Computed values

Y5SiTe4 (31-2) surface (C2/m) by r²SCAN (remark: on (31−2), N next to Y, H to Si and Y) -> dissociative adsorption barrier of gas-phase NH3 (r2SCAN) 0.04 eV, r2SCAN activation energy for dissociation of adsorbed NH3 1.07 eV, r²SCAN transition state energy for dissociative chemisorption of NH3 0.039 eV, r²SCAN co-adsorption energy of adjacent NH3 fragments -0.69 eV
YTaAs2O12S (Cc) by DD-r2SCANH with spin-orbit coupling -> energy by which the lowest direct gap exceeds the band gap with the DD-r2SCANH functional 0.00 eV
BeCd3Se4 (I-42m) by the study of doping limits (r2SCAN, against HSE06's band edges) -> n-type dopability limit below the conduction-band minimum (CBM) -0.49 eV, p-type doping limit above the VBM -0.22 eV, lower of the two doping limits, each measured into the gap from its band edge -0.49 eV
In2CoFe4 (R-3m) by r²SCAN -> volume 14 Å³ per atom
PdTiZr (011) surface (Amm2) by r2SCAN+rVV10 -> γ_surf 2.0 J/m²
barium tetragermanate-type BaSi4O9 (P321) by an estimate of Ce³⁺'s light (PBEsol ΔSCF and a learned potential's force constants) -> Ce(III) luminescence Stokes shift (est.) 0.16 eV, estimated FWHM of each of the two Ce³⁺ emission bands at room temperature 167 meV
hexagonal antiperovskite Ba3SbN by r²SCAN -> ρ_calc 5.46 g/cm³, energy above the convex hull of competing phases -123 meV atom⁻¹, E_coh 3.78 eV atom⁻¹
Ga2Ag4Ba (I4/mmm) by r²SCAN -> volume 21 Å³ per atom
TiY4N4 (0001) surface (R-3m) by r²SCAN -> γ_surf 1.3 J/m²
YF3 (yttrium fluoride) (P-3c1) by the study of doping limits (r2SCAN, against HSE06's band edges) -> p-type doping limit above the VBM 1.03 eV, n-type dopability limit below the conduction-band minimum (CBM) 1.32 eV
Nb2OF8 (C2/m) by r²SCAN -> ρ_calc 3.90 g/cm³, energy above the convex hull of competing phases 79 meV atom⁻¹, E_coh 5.29 eV atom⁻¹
GaZr2Y (P4/mmm) by r2SCAN+rVV10 -> K_0 83 GPa